First-principles data

Compound & Space group & Case & experimental value & Method & Remark & Calculated energy gap [eV] \\
\hline
Cu$_6$SnWSe$_4$S$_4$ & Imm2 & - & - & vdW-DF3-opt1 & doubtful: the gap is so narrow that the bands may be crossed or inverted & 0.11 \\
tetragonal PbTiO$_3$ & - & +0.75% uniaxial strain parallel to [110] & - & GGA-PBEsol & - & 1.68 \\
KInO$_2$ & Pna2$_1$ & - & - & r2SCAN+rVV10 & - & 2.33 \\
CsRbY2Se4 & P-6m2 & - & - & HSE & - & 2.82 \\
TaCu5 & P-62m & - & - & HSE & - & 0.00 \\
Rh$_3$Zn & Pm$\bar{3}$m & - & - & HSE & - & 0.00 \\
rock-salt SrO & Fm-3m & +1% uniaxial strain along [110] & unstrained SrO (Fm-3m): band gap = 5.7 eV & DD-PBE0 & - & 5.53 \\
ordered Mg$_{0.5}$Hg$_{0.5}$S & R$\bar{3}$m & +1% biaxial (0001) strain at constant perpendicular cell length & - & DD-RSH-CAM & - & 3.02 \\
ordered Sn$_{0.125}$Si$_{0.875}$ & I$\bar{4}$2m & at 2 gigapascals & - & GLLB-SC & - & 0.75 \\
chalcopyrite ZnSiN$_2$ & - & - & - & HSE & - & 4.65 \\
Zn3N2 & P-3m1 & - & Zn3N2 (cubic anti-bixbyite, Ia-3): band gap = 1.2 eV (film, optical transmittance and reflectance) & r2SCAN+D3(BJ) & - & 0.00 \\
HgCu$_4$ & I4/m & - & - & r²SCAN & - & 0.00 \\
Sr2AgAs & R-3m & - & - & mBJ & - & 1.05 \\
InAlN2 & P3m1 & +1.5% uniaxial strain along [0001], other dimensions held & Al0.5In0.5N (alloy, wurtzite, P63mc): optical gap = 2.56 eV (film, sputtered on sapphire, degenerate n-type 10^20-10^21 cm-3, Burstein-Moss shifted) & GGA-PBEsol & - & 0.53 \\
CaO2 & C2/c & -4.5% biaxial strain in the (001) plane & - & GW (G0W0@r2SCAN) & - & 6.21 \\
ordered Ba$_{0.75}$Ca$_{0.25}$ & P4/mmm & - & - & LDA & - & 0.00 \\
Y$_3$Ru$_2$In & P4/mmm & - & - & GGA-PBEsol & - & 0.00 \\
Hf5BN4 & I4/m & at 1.5 GPa & - & HSEsol & - & 0.00 \\
Na$_3$BiS$_4$ & I$\bar{4}$2m & at the lattice parameters of Ag$_3$BiS$_4$ & - & HSE & - & 2.57 \\
Ba2GaVO6 & Fm-3m & - & - & GW (G0W0@HSE06) & - & 2.96 \\
HfW$_4$Se$_{10}$ & P$\bar{3}$m1 & - & - & N12 & - & 0.00 \\
Pb$_7$Si & P$\bar{4}$3m & - & - & HSE & - & 0.00 \\
In$_2$Ga$_3$BAs$_6$ & Pmm2 & - & - & optB88-vdW & - & 0.00 \\
ordered SnS$_{0.2}$Se$_{0.4}$Te$_{0.4}$ & R3m & at the lattice parameters of Ge$_5$SSe$_2$Te$_2$ & - & LDA & - & 0.00 \\